Calculated properties

Within r²SCAN+D3(BJ), Hf3S8Zr in R-3m (+3.6% uniaxial strain along [1-100]) is found to have a CBM effective mass of 0.49 mₑ.

PtRh6 in C2/m was studied in r²SCAN, where its bulk elastic modulus equals 281 GPa.

BaF6Os in R-3m was studied in r²SCAN, where its heat of formation equals -2.8 eV per atom.

face-centered cubic Pd (-0.75% biaxial strain in the (111) plane) was studied in r²SCAN, where its a equals 3.906 Å, its density ρ equals 11.87 g cm⁻³, its average nearest-neighbor distance equals 2.747 Å, its shortest Pd–neighbor distance in the first coordination shell equals 2.747 Å, its maximum distance from Pd to its first-shell neighbors equals 2.776 Å and its out-of-plane strain normal to (111) equals 0.847 %. In the lab, unstrained Pd (cubic, Fm-3m) shows a density of 12 g/cm³ (293 K). In the lab, unstrained Pd (fcc, Fm-3m) shows a = 3.89 Å.

Within GGA-PBEsol, Cu3O8P2 in P-1 (remark: not the ground state) is found to have a spin polarization P close to the Fermi level of -6.52 %, a polycrystalline shear modulus in the Voigt-Reuss-Hill approximation of 40.63 GPa, a Hill Young's modulus EH of 100.3 GPa, a maximum site-projected spin moment of 0.623 μB, a VRH Poisson's ratio of 0.235 and a polycrystalline longitudinal sound velocity of 5.147 km s⁻¹. Experimentally, it has an ordered moment of 0.68 μB (for Cu).

Within GAM, BiGeNa in P6_3mc is found to have a heat of formation of 0.0 eV per atom.

Within MACE-MPA-0+D3(BJ) (machine-learned potential), Al4Ga3InSb8 in R3m is found to have a lowest q = 0 optical phonon frequency ν_opt (minus sign if imaginary) of 21.30 1/cm.

Mg2AsN3 in Cmce was studied in r²SCAN, where its computed Eg (direct) equals 2.557 eV.